Task: estimate the r²SCAN result for monoclinic SrIn2(P2O7)2 in C2/c.
Answer: m*_DOS (electrons) 0.53 mₑ, conduction-band effective DOS at 300 K 9.7e+18 cm^-3, energy distance from the lowest conduction band to the next 1.10 eV, mh 6.9 mₑ, valence-band density-of-states effective mass 8.5 mₑ and effective density of states in the valence band at 300 K 6.2e+20 cm^-3

Task: estimate the r²SCAN result for monoclinic Ni3Rh3Ir2 in C2/m.
Answer: incompressibility 265 GPa

Task: estimate the r2SCAN+rVV10 result for monoclinic C8H10Cl2N6Zn in C2/c.
Answer: electron effective mass m* 3.00 mₑ

Q: What does r²SCAN give for monoclinic RbGd(SeO4)2 in C2/m?
A: The average gadolinium spin moment with its induced spin polarisation included is 7 μB.

Q: What does r²SCAN give for trigonal V8Al4C3N in P-3m1?
A: The elastic stiffness C11 is 351 GPa, the elastic stiffness C12 is 82.4 GPa, the elastic stiffness C13 is 118 GPa, the elastic stiffness C33 is 350 GPa, the elastic stiffness C44 is 159 GPa and the elastic stiffness C14 is 1.5 GPa.

Task: estimate the r2SCAN+U result for CrZrO4 in P1.
Answer: effective mass of holes in a direction inclined at 19° to [1−10] 4.8 mₑ, effective mass of holes in a direction inclined at 20° to [110] 9.5 mₑ and mh* (10° from c*) 35 mₑ

Task: estimate the r²SCAN result for monoclinic Ba2Sr3CaMg2Si4O16 in Pm.
Answer: valence-band separation Ev1 − Ev2 0.00 eV

Task: estimate the r²SCAN result for rhombohedral Sm2Rh3Ge in R-3m (remark: metallic, and in good metals electrons carry most of the heat).
Answer: ratio of bulk to shear moduli (K/G) 2.89, speed of longitudinal sound waves 4.48 km/s, shear wave velocity 2.18 km/s, Debye velocity 2.45 km/s, Debye temperature θD 278 K and minimal lattice thermal conductivity (k_min) 0.71 W/(m K)

Q: What does r²SCAN give for tetragonal HfTiAg4 in P4/mmm?
A: The dNN(Ag–Ag) is 2.83 Å, the distance between the nearest titanium and silver atoms is 2.85 Å and the distance between the nearest hafnium and silver atoms is 2.90 Å.

Task: estimate the r2SCAN+rVV10 result for monoclinic NpSe2Cl2 in C2/m.
Answer: electron effective mass along [101] 1.3 mₑ, effective mass of electrons along the crystallographic b axis 12 mₑ and conduction-band effective mass at 2° from [10−1] 38 mₑ

Task: estimate the r2SCAN+rVV10 result for NaGaP2Se6 in P-31c.
Answer: average Bader charge of Na 0.84 e, average Bader charge of Ga 1.09 e, average Bader charge of P 0.38 e and average Bader charge of Se -0.45 e

Experiment gives C3H9N9O2 (P21) a volume of 8.99 Å³/atom (200 K, diffraction).
Task: estimate the r2SCAN+rVV10 result for monoclinic C3H9N9O2 in P2_1.
Answer: average volume per atom 8.6 Å³/atom